compound; symmetry; case; functional; remark; result; lab value
zinc-blende aluminum monophosphide; #216; -; GW (G₀W₀@PBE); -; calculated band gap 2.24 eV; band gap = 2.45 eV (300 K, indirect absorption edge)
Ga3AlN4; #156; P-on-N substitution (P_N) (site 1 of 4), site fraction 1/16; PBEsol; -; substitution energy E_sub 3.16 eV; -
Sn3GeS8; #10; 2D sheet, 1L; PET-OMAD-S+D3(BJ) (machine-learned potential); -; cleavage energy 0.50 J/m²; -
In (indium metal); #229; (110)-oriented surface, 10.8 Å thin film; SevenNet-0 (machine-learned potential); -; surface energy 0.23 J/m²; In (I4/mmm): mean surface energy = 0.63 J/m² (generally measured just below the melting point)
SnSb2Se2Te2; #160; 2D sheet, 1L; rev-vdW-DF2; -; calculated smallest valence-to-conduction band gap at the same k-point 0.482 eV; -
Al2PSb; #8; -; SevenNet-l3i5 (machine-learned potential); -; C44 25.84 GPa; -
InGaSSe; #156; 2D sheet, 1L; HSE06@PBE; -; electron affinity (EA) 4.22 eV; -
Cr2Br3Cl3; -; 2D sheet; HSEsol; doubtful; ionisation energy 7.79 eV; -